DFT results

1. HfZrO4 (space group Cmmm), +1.5% biaxial strain in the (001) plane: PBEsol static dielectric constant ε_0 32.7 [measured: Hf0.5Zr0.5O2 (orthorhombic Pca2_1 (ferroelectric), Pca21): static permittivity 32 (film, 10 nm, 300 K, capacitance-electric field measurement)]
2. ZrHfSe4 (space group P21/m): PBE (remark: doubtful) static dielectric constant ε_0 21.8
3. InAgCl4 (space group C2/m), -0.75% isotropic strain within the (100) plane: PBE+D3(BJ) static dielectric constant ε_0 7.1
4. Mg2SSe (space group P-4m2), +2% isotropic strain within the (001) plane: PBEsol static dielectric constant ε_0 7.1
5. CaMgF4 (space group Cmmm), +1.2% uniaxial strain along [100]: PBE static dielectric constant ε_0 6.4
6. ScInN2 (space group R-3m), -2.4% biaxial strain in the (0001) plane, other dimensions held: PBEsol static dielectric constant ε_0 34.2
7. TiC (space group P63mc): r2SCAN (remark: doubtful) static dielectric constant ε_0 55.0
8. CaBaF2Cl2 (space group P4mm), +0.8% [001] uniaxial strain: LDA static dielectric constant ε_0 10.8